InVO2 in R-3m (+4.5% shear strain between [0001] and [1-100]) was studied in r2SCAN meta-GGA, where its calculated electronic band gap equals 0.0 eV.
Within HISS, GeSe2 in P63mc (remark: doubtful) is found to have a calculated electronic band gap of 0.4 eV. Measurements on GeSe2 (amorphous) find an optical gap of 2.2 eV (optical absorption).
SnCdLi₂S₄ in I4̄2m, #121 was studied in AM05, where its calculated electronic band gap equals 1.9 eV. In the lab, SnCdLi2S4 (Pmn21) shows a band gap of 3.26 eV (powder, diffuse reflectance).
Cu₂InYTe₄ in P2/m, #10 was studied in HSE06 hybrid DFT, where its calculated electronic band gap equals 0.6 eV.